According to PBEsol, RuNi$_3$Cu$_4$ (P-4m2) has a C$_{44}$ of 115.5 GPa, a Voigt-Reuss-Hill Poisson ratio ν$_{VRH}$ of 0.335, a polycrystalline longitudinal elastic wave velocity v$_l$ of 5.444 km s⁻¹, a polycrystalline shear wave velocity of 2.715 km s⁻¹ and a Debye characteristic temperature from elastic data of 404.2 K.
According to HSE06, tongbaite (Cr$_3$C$_2$) (under 1.5 GPa) has a calculated bandgap energy of 0.00 eV. Measurements on Cr3C2 (Pnma) at ambient pressure find a band gap of 0 eV (metallic, no gap).
According to PET-OMat-S (machine-learned potential), Nb$_3$MnFe$_2$ (P4/mmm) has a K$_0$ of 190 GPa.
At the HSE06 level, B1 CdSe (applied [110]–[001] shear of +5.4%) (remark: doubtful) shows a calculated bandgap energy of 0.26 eV. When unstrained CdSe (phase not stated) is measured, the band gap is 1.74 eV (bulk, direct).
According to rVV10, PbSnMgTe$_3$ (C2/m) (C2 ordering, 57% unlike pairs) has a CBM effective mass of 0.24 mₑ.
According to vdW-DF-C09, BaRhAsO$_6$ (P-31c) (remark: doubtful: it includes the strain energy of another functional's geometry) has an enthalpy of formation of -1.61 eV per atom.
According to r²SCAN, LiHoO2 (R-3m) has an enthalpy of formation of -3.16 eV per atom.
According to r2SCAN+rVV10, In$_3$Ga$_4$AlAs$_8$ (Pm) (remark: doubtful: it includes the strain energy of another functional's geometry) has an enthalpy of formation of -0.39 eV per atom.
According to PET-OMat-S (machine-learned potential), Pb$_5$SSe$_3$Te (R3m) has a lowest zone-centre optic mode frequency (negative when imaginary) of 18.49 cm^-1.
According to r2SCAN+D3(BJ)+SOC, monoclinic Mo2ReS3Se3 (No. 8) (remark: doubtful: it includes the strain energy of another functional's geometry) has an enthalpy of formation of -0.69 eV per atom.
According to TASK, Ga$_2$Al$_2$B$_3$P$_7$ (R3m) has a calculated E$_g$ (direct) of 1.360 eV.
According to MACE-MPA-0 (machine-learned potential), Ta$_5$Fe (P4/mmm) has a K$_0$ of 226 GPa.
At the HSE06 level, Cs$_2$Pt$_4$SeS$_5$ (Cm) (remark: doubtful: two programs disagree under PBEsol) shows a harmonic mean of the directional hole effective masses of 1.691 mₑ.
At the r²SCAN level, VSn4 (I-42m) (remark: doubtful: it includes the strain energy of another functional's geometry) shows an enthalpy of formation of 0.07 eV per atom.
According to PBEsol, tetragonal BaTiO$_3$ (P4mm) has an atomic volume of 12.7 Å³/atom. When it is measured, the volume is 12.86 Å³/atom (diffraction).
At the r²SCAN level, rutile TiO2 (P42/mnm) shows a density of 4.250 g/cm3, an average nearest-neighbor distance of 1.948 Å, an a of 4.597 Å, a unit cell dimension c of 2.954 Å and a mean bond length between the Ti site and its 6 nearest neighbours of 1.959 Å. Experiment gives it a density of 4.24 g/cm³ (rutile) and a = 4.59 Å (tP6).